Cs₂TeSe₃ (space group Cm) was studied in r2SCAN+rVV10, where its net spin moment equals 0.00 Bohr magnetons per atom. Hf2TaTe2 (space group I4/mmm) was studied in r2SCAN+rVV10, where its highest Drude plasma frequency along any direction equals 4.14 eV and its largest minus smallest principal plasma frequency equals 2.09 eV. Cs₂SnS₃ (cesium tin sulfide) (space group Cmcm) was studied in DD-r2SCANH with spin-orbit coupling, where its excess of the smallest direct bandgap over the fundamental bandgap at the DD-r2SCANH level equals 0.01 eV. KBeAs (potassium beryllium arsenide) (space group C2/m) was studied in DFT-r2SCAN, where its high-frequency dielectric constant equals 5.37, its lowest optical phonon frequency at Γ equals 59 cm-1 and its maximum phonon frequency ω_max at Γ (with NAC) equals 649 cm-1. RbCd₄SnAs₂ (rubidium cadmium tin arsenide) (space group R3̄m) was studied in DFT-PBEsol, where its net spin moment equals 0.00 Bohr magnetons per atom. Tl₂SnSb₂Se₆ (space group P3̄) was studied in r2SCAN+rVV10, where its low-frequency dielectric constant equals 20.7. Within r2SCAN+rVV10, TlScMo₂O₈ (thallium scandium molybdenum oxide) (space group P3̄m1) is found to have a B0 of 44 GPa. Within DFT-PBEsol, strontium magnesium fluoride (space group Cmc2₁) is found to have an average volume per atom of 13.3 Å³ per atom. Measurements on SrMgF4 (P21) find a volume of 13.31 Å³/atom (298 K, diffraction). Mn₄SeS₃ (space group P4/mmm) was studied in r2SCAN+rVV10, where its m*_DOS,e equals 3.45 m_e, its electron effective mass in the lightest direction equals 1.51 m_e, its maximum directional electron effective mass equals 1.66 m_e, its vertical energy gap from the conduction band edge to the next band up equals 0.01 eV, its density of states effective mass of holes mdh equals 0.53 m_e and its effective hole mass mh* along the direction of smallest mass equals 0.28 m_e. Within DFT-r2SCAN, Cd₅(BO₃)₃F (space group Cm) is found to have a D_calc of 5.82 g/cc, an energy relative to the most stable decomposition products of 1 meV atom⁻¹ and a cohesive energy of 4.77 eV atom⁻¹. Within DFT-r2SCAN, La₄Si₃ (lanthanum silicide) (space group C2/c) is found to have a D_calc of 5.29 g/cc, an energy relative to the most stable decomposition products of 156 meV atom⁻¹, a cohesive energy of 4.86 eV atom⁻¹ and a total density of states (TDOS) at EF of 0.76 per eV per atom. intermetallic CaMg₂In (space group Fm3̄m) was studied in a learned potential, harmonic, on a structure that the potential relaxed and DFT didn't, where its frequency of the softest zone-centre optic mode with a machine-learning interatomic potential (negative when imaginary) equals 107 cm-1, its maximum phonon frequency at Γ from a machine-learned interatomic potential (no NAC) equals 237 cm-1, its phonon ω_min over cell-doubling q (ML potential, < 0 if imaginary) equals -6 cm-1 and its MLIP maximum phonon frequency equals 249 cm-1. Within DD-r2SCANH with spin-orbit coupling, TlSr(CO₃)F (space group P6̄m2) is found to have an excess of the smallest direct bandgap over the fundamental bandgap at the DD-r2SCANH level of 0.76 eV. NiSbAs (space group Pmn2₁) was studied in DFT-PBEsol, where its electrical resistivity anisotropy ratio (max/min) equals 1.31, its minimum eigenvalue of the electron-phonon resistivity tensor ρe-ph at room temperature equals 13.22 μΩ-cm, its electrical resistivity of a square nanowire 8 nm wide at room temperature equals 25.6 μΩ-cm, its τ_Drude(300 K) equals 14.1 fs, its Drude plasma frequency ωp from PBEsol equals 4.72 eV and its ρph(77 K) from Ziman's resistivity formula equals 2.50 μΩ-cm. rocksalt lead(II) sulfide was studied in DFT-r2SCAN, where its m*_DOS,e equals 0.47 m_e, its electron effective mass in the lightest direction equals 0.20 m_e, its maximum directional electron effective mass equals 0.20 m_e, its vertical energy gap from the conduction band edge to the next band up equals 1.55 eV, its density of states effective mass of holes mdh equals 0.42 m_e and its effective hole mass mh* along the direction of smallest mass equals 0.17 m_e. In experiments on PbS (Fm-3m), the electron mass is 0.1 m_e and the hole mass is 0.1 m_e (approximate). Within DFT-r2SCAN, BaTaS3 (space group P63/mmc) is found to have a net spin moment of 0.00 Bohr magnetons per atom.